Volume: calculated and measured

### Cr3B7O13I (F-43c)
| source | value | notes |
|---|---|---|
| r2SCAN+U | 9.44 Å³/atom | calculated |
| experiment | 9.49 Å³/atom | diffraction |

### RbAsO2 (Pbcm)
| source | value | notes |
|---|---|---|
| r2SCAN+rVV10 | 19.03 Å³/atom | calculated |
| PBE | 21.68 Å³/atom | calculated |
| PBEsol | 19.73 Å³/atom | calculated |
| PBE+D3(BJ) | 19.56 Å³/atom | calculated |
| r2SCAN | 19.89 Å³/atom | calculated |
| experiment | 19.13 Å³/atom | diffraction |

### AgNbO(SeO3)2 (Cmcm)
| source | value | notes |
|---|---|---|
| vdW-DF-cx | 13.69 Å³/atom | calculated |
| LDA+U | 12.91 Å³/atom | calculated |
| MACE-MPA-0+D3(BJ) (machine-learned potential) | 14.32 Å³/atom | calculated |
| r2SCAN+rVV10 | 13.72 Å³/atom | calculated |
| PBE+D3(BJ) | 14.06 Å³/atom | calculated |
| experiment | 14.10 Å³/atom | 293 K, diffraction |

### C14H14N12O6Zn (P-1)
| source | value | notes |
|---|---|---|
| r2SCAN+rVV10 | 9.53 Å³/atom | calculated |
| experiment | 10.24 Å³/atom | 291 K, diffraction |

### Ba4TiP4 (P-43n)
| source | value | notes |
|---|---|---|
| r2SCAN | 32.18 Å³/atom | calculated |
| HSE06 | 31.92 Å³/atom | calculated |
| r2SCAN+rVV10 | 31.72 Å³/atom | calculated |
| experiment | 31.70 Å³/atom | diffraction |

### PrPdTl (P-62m)
| source | value | notes |
|---|---|---|
| r2SCAN | 23.96 Å³/atom | calculated |
| experiment | 23.27 Å³/atom | diffraction |

### CsPrP4O12 (P21/c)
| source | value | notes |
|---|---|---|
| r2SCAN0 | 14.3 Å³/atom | calculated |
| experiment | 14.28 Å³/atom | 298 K, diffraction |

### SrSe (Fm-3m)
| source | value | notes |
|---|---|---|
| PET-OMat-S (machine-learned potential) | 31.32 Å³/atom | calculated |
| LDA | 28.86 Å³/atom | calculated |
| r2SCAN | 30.85 Å³/atom | calculated |
| experiment | 30.23 Å³/atom | diffraction |